DFT results

Ta<sub>3</sub>VO<sub>10</sub> (Pm, No. 6), biaxially strained by -1.5% in the (001) plane | PBEsol | mean atomic volume 13 Å3/atom
Ta<sub>2</sub>O<sub>5</sub> (Pmmn, No. 59) | LDA | mean atomic volume 14 Å3/atom; vs measured: Ta2O5 (Pmmm): volume 12.73 Å³/atom (diffraction)